- Fe2 Ni3 Pt3 (Cmmm), at 15 GPa: EAM (force field) average volume per atom 11.4 Å^3/atom
- delafossite CuInO2 (R-3m): DFT (r2SCAN) average volume per atom 13.8 Å^3/atom; vs experiment: volume = 13.60 Å³/atom (diffraction)
- Ge5 N8 Si1 (F-43m), +4.5% uniaxial strain along [111]: DFT (PBEsol) average volume per atom 10.0 Å^3/atom
- O5 Sn1 W1 (Cc), at 2 GPa: DFT (r2SCAN) longest Sn bond length in the first coordination shell 2.229 Å, volumetric strain -1.694 %
- Al2 In1 N4 Sc1 (P4/mmm): DFT (r2SCAN) average volume per atom 10.4 Å^3/atom
- Hf1 O8 Ti2 W1 (P-4m2): DFT (PBE) (remark: doubtful) density of states within about 0.4 eV of the Fermi energy 0.441 states/eV per atom, DOS spin polarization near E<sub>F</sub> 38.34 %
- Ge2 P4 Si1 (P2<sub>1</sub>/m): DFT (LDA) average volume per atom 21.9 Å^3/atom
- Se3 Sn2 Te1 (P3m1): DFT (LDA) calculated band gap 0.00 eV
- Mn4 Sb12 Tb1 (Im-3): DFT (PBE) a-axis length 9.313 Å
- Pb3 S2 Se1 (P-3m1): MACE-MPA-0 (machine-learned potential) formation energy from the elements -0.55 eV/atom
- TaNb3V2C3 (Cm): DFT (PBEsol) formation energy from the elements -0.52 eV/atom
- S6 Se2 Sn1 W3 (Pm): DFT (LDA) density of states within about 0.4 eV of the Fermi energy 0.199 states/eV per atom